{"compound": "hexagonal Ba₂(NO₃)(OH)₃", "space_group": "P6̄2m, no. 189", "method": "DFT-r2SCAN", "remark": "without LO-TO splitting", "highest phonon wavenumber at q = 0 (without LO–TO splitting) [cm^-1]": 3776}
{"compound": "orthorhombic YMnGaO₅", "space_group": "Pbam, no. 55", "method": "r2SCAN+U", "remark": "without LO-TO splitting", "highest phonon wavenumber at q = 0 (without LO–TO splitting) [cm^-1]": 778}
{"compound": "PdP2S6", "space_group": "C2", "method": "r2SCAN+rVV10", "remark": "without LO-TO splitting", "highest phonon wavenumber at q = 0 (without LO–TO splitting) [cm^-1]": 588}
{"compound": "AgCrP2S6", "space_group": "P2/c", "method": "r2SCAN+rVV10", "remark": "without LO-TO splitting", "highest phonon wavenumber at q = 0 (without LO–TO splitting) [cm^-1]": 659, "measured": "highest zone-centre phonon = 656.8 cm⁻¹ (Raman scattering)"}
{"compound": "anti-Ruddlesden-Popper Ca₄Sb₂O", "method": "r2SCAN+rVV10", "remark": "without LO-TO splitting", "highest phonon wavenumber at q = 0 (without LO–TO splitting) [cm^-1]": 354}
{"compound": "orthorhombic CsAuF₄", "space_group": "Immm, no. 71", "method": "DFT-r2SCAN", "remark": "without LO-TO splitting", "highest phonon wavenumber at q = 0 (without LO–TO splitting) [cm^-1]": 586}
{"compound": "trigonal YMgCuP₂", "space_group": "P3m1, no. 156", "method": "DFT-r2SCAN", "remark": "without LO-TO splitting", "highest phonon wavenumber at q = 0 (without LO–TO splitting) [cm^-1]": 374}
{"compound": "tetragonal ordered Sr₀.₅Ca₀.₅Te", "space_group": "P4/mmm, no. 123", "method": "r2SCAN+rVV10", "remark": "without LO-TO splitting", "highest phonon wavenumber at q = 0 (without LO–TO splitting) [cm^-1]": 149}
{"compound": "orthorhombic Y₅Ge₄", "space_group": "Cmce, no. 64", "method": "DFT-r2SCAN", "remark": "without LO-TO splitting", "highest phonon wavenumber at q = 0 (without LO–TO splitting) [cm^-1]": 195}
{"compound": "monoclinic Rh₂Al₉", "space_group": "P2₁/c, no. 14", "method": "DFT-r2SCAN", "remark": "without LO-TO splitting", "highest phonon wavenumber at q = 0 (without LO–TO splitting) [cm^-1]": 447}
{"compound": "Ca2Mg2As2O", "space_group": "I4/mmm", "method": "DFT-r2SCAN", "remark": "without LO-TO splitting", "highest phonon wavenumber at q = 0 (without LO–TO splitting) [cm^-1]": 422}
{"compound": "tetragonal La₅GaSe₈", "space_group": "I4̄, no. 82", "method": "r2SCAN+rVV10", "remark": "without LO-TO splitting", "highest phonon wavenumber at q = 0 (without LO–TO splitting) [cm^-1]": 174}